DFT results

Al18 Co8 Mn9 Zn1 (C2/m) by r2SCAN -> calculated bandgap 0.00 eV
Cu1 In1 S5 Zn3 (C222_1) by DD-r2SCANH with spin-orbit coupling -> calculated bandgap 2.26 eV
Ag4SiSe4 (I-4) by r2SCAN -> calculated bandgap 0.78 eV
lithium magnesium germanate (Pmn2_1) by HSE06 -> calculated bandgap 5.81 eV [lab value: band gap = 5.47 eV (orthorhombic Pmn2_1, powder, 300 K, diffuse reflectance spectroscopy)]
ilmenite-type magnesium metagermanate by DD-RSH-CAM with spin-orbit coupling -> calculated bandgap 7.33 eV [lab value: MgGeO3 (Pbca): optical gap = 5.68 eV (polycrystal, 295 K, diffuse reflectance)]
Ge16 In16 Pd1 Te47 (Cm) by HSE06 -> calculated bandgap 1.07 eV
Ca2 Hg1 Te4 Zn1 (I-42m) by r2SCAN -> calculated bandgap 1.31 eV
Cr1 Ge1 O4 (I4_1md) by HSE06 -> calculated bandgap 1.25 eV
B1 F7 Sn2 (P2_1/c) by G0W0 with spin-orbit coupling -> calculated bandgap 7.40 eV
Ag2HgGeTe2S2 (C2) by G0W0 with spin-orbit coupling -> calculated bandgap 0.73 eV
Mg2Si2As3P (C2) by HSE06 -> calculated bandgap 1.83 eV
Ag3AsSe4 (Pmn21) by HSE06 -> calculated bandgap 0.89 eV